compound; symmetry; theory; remark; result; measured
Cs2GeCl6; Fm-3m; r2SCAN+rVV10; -; "density 3.50 g/cm³; energy above competing phases -62 meV/atom; cohesive energy 3.24 eV/atom"; density 3.45 g/cm³ ((NH4)2PtCl6 type, single crystal)
Tl3CrCl5; C2/c; r2SCAN+U+rVV10; -; magnetic moment 0.00 μB/atom; -
Bi2Po2Te; R-3m; hybrid DFT (HSE06); -; theoretical least direct gap 0.41 eV; -
TiWO4; C2/m; DFT (r2SCAN); metallic, and in good metals electrons carry most of the heat; "Debye mean of the sound speeds 4.17 km/s; highest sound speed in any direction 7.99 km/s; lowest sound speed in any direction 2.58 km/s; acoustic impedance of a polycrystal 54.4 MRayl; least lattice thermal conductivity at 300 K by Cahill's model 1.33 W/(m K)"; -
CsVCl3; Pm-3m; r2SCAN+rVV10; -; formation energy -2.03 eV/atom; -
KAgPdBr6; R3; r2SCAN+rVV10; -; formation energy -0.71 eV/atom; -
Ba2TiVO6; I4mm; DFT (r2SCAN); -; bulk modulus 129 GPa; -
Cr2(CN2)3; R-3c; DFT (r2SCAN); -; volume 11.1 Å³/atom; -
Np12Ir7; R-3; DFT (r2SCAN); -; "largest atomic moment 3.54 μB; magnetisation 1.27 T; size of the spin polarisation at Fermi level 40 %; lead of parallel spins over the best other order 5 meV per magnetic atom"; -
gamma-Fe2WO6; -; DFT (r2SCAN); -; volume 10.5 Å³/atom; volume 10.59 Å³/atom (diffraction)
AgCo8S8; Fm-3m; DFT (r2SCAN); -; "density 5.27 g/cm³; energy above competing phases 118 meV/atom; cohesive energy 4.15 eV/atom; states at Fermi level 0.57 per eV per atom"; -
Na5P3S10; C2; r2SCAN+rVV10; -; "density 2.09 g/cm³; energy above competing phases 29 meV/atom; cohesive energy 3.45 eV/atom"; -
Li2Ga; Cmcm; DFT (r2SCAN); -; "shear modulus 31 GPa; Young's modulus 72 GPa"; -
Ra2FeTiO6; R-3m; DFT (r2SCAN); -; "largest atomic moment 3.96 μB; magnetisation 0.00 T; lead of parallel spins over the best other order -8 meV per magnetic atom"; -
TiVF6; Fm-3m; r2SCAN+U; -; "density 2.95 g/cm³; energy above competing phases -6 meV/atom"; -
AgAl3Te5; P1; hybrid DFT (HSE06); -; magnetic moment 0.00 μB/atom; -